With DFT (PBEsol), we obtain for hexagonal LaZnSi (space group P-6m2) (biaxially strained by +2% in the (0001) plane) an electronic density of states near the Fermi level (within about 0.2 eV) of 0.849 states/eV per atom, an avg. Fermi velocity vF of 2.879 10⁵ m/s, a strain energy per atom of 9.762 meV/atom and a mean in-plane stress σ∥ (positive = tensile) of 3.532 GPa.
With WC, we obtain for Ba2CaTa2O8 (space group R-3m) a volume of 16 Å^3/atom.
Calculations on BaGeTeO6 (space group P-6c2) with DFT (r2SCAN) yield a theoretical VBM–CBM gap of 3.9 eV.
With HISS, we obtain for CaAuLi (space group Cm) a theoretical VBM–CBM gap of 0.0 eV. In the lab, CaAuLi (Pnma) shows a band gap of 0 eV (metallic, no gap).
Calculations on tetragonal Cu3Al3SiSe8 (space group P-4) with RS-DDH yield a theoretical smallest direct gap of 2.598 eV.
Calculations on rhombohedral SrCO3 (space group R3m) with BEEF-vdW yield a volume of 14 Å^3/atom. Measurements on SrCO3 (Pnma) find a volume of 12.95 Å³/atom (diffraction).
Calculations on HgZnSe2 (space group I-42d) with PET-OMAD-S (machine-learned potential) yield an elastic stiffness constant C44 of 29.35 GPa, a maximum zone-centre vibrational frequency of the computational cell of 217.6 cm-1, a Poisson's ratio (Hill) of 0.337, an isotropic aggregate VP of 3.470 km s⁻¹, a vt (polycrystal) of 1.722 km s⁻¹ and a ΘD (elastic) of 196.0 K.
Calculations on Nb8Cu3Ag (space group I4mm) with DFT (r2SCAN) yield a bulk modulus K of 170 GPa.
With hybrid DFT (HSE06), we obtain for Y2Ni2Ga (space group Immm) (+0.75% biaxial strain in the (001) plane) (remark: without LO-TO splitting) a highest phonon wavenumber at q = 0 (without LO–TO splitting) of 191 cm-1.
Calculations on In3GaSbAs3 (space group Amm2) (+2.4% biaxial strain in the (100) plane) with DFT (r2SCAN) yield a strain energy per atom of 10.82 meV/atom and a mean in-plane stress σ∥ (positive = tensile) of 2.514 GPa.
Calculations on tetragonal Ca2SeH2 (space group I4/mmm) with DFT (r2SCAN) yield a volumetric mass density of 3.187 g/cm³, a nearest-neighbor distance averaged over all atoms of 2.452 angstrom, a lattice constant a of 3.745 angstrom, a c of 11.97 angstrom and an average Ca-site bond length (4 nearest neighbors) of 2.278 angstrom.
Calculations on orthorhombic In2Al2P3As (space group Pmm2) with hybrid DFT (HSE06) yield a theoretical VBM–CBM gap of 1.9 eV.